Formula	Symmetry	System	Theory	Result	measured
PbSr3O4	Amm2, orthorhombic	-	r²SCAN+rVV10	mean Sr–neighbor distance (4 nearest neighbors) 2.574 angstrom	-
Hg5Ir2	C2/m, monoclinic	-	HSE06 hybrid DFT	ΔH_f 0.25 eV/atom	-
Sc4AsSbPBi	P2/m, monoclinic	-	DFT (PBEsol)	B_0 80 GPa	-
h-boron nitride	P6_3/mmc, hexagonal	-	QSGW	calculated E_g (direct) 7.424 eV	BN (hexagonal (h-BN), P63/mmc): smallest direct gap 6.45 eV (film, doped, 300 K, photocurrent excitation spectroscopy)
Cu2Sb-type MnAlGe	P4/nmm	at 5 GPa	DFT (PBEsol)	minimum optical phonon frequency ω_min at the Γ point (imaginary modes negative) 130.4 cm⁻¹	-
In2SbSe	P4/mmm, tetragonal	-	DFT (PBEsol)	ΔH_f -0.26 eV/atom	-
SnInAu2	I-4m2, tetragonal	in the Au2PdSn lattice	DFT (PBEsol)	in-plane ρ_0 × λ (⊥ c) 8.367 10⁻¹⁶ Ω m²; (ρλ)_c 8.929 10⁻¹⁶ Ω m²	-
Zn4Cd4S5Se3	R3m, rhombohedral	-	PET-OMAD-S (machine-learned potential)	B_0 62 GPa	-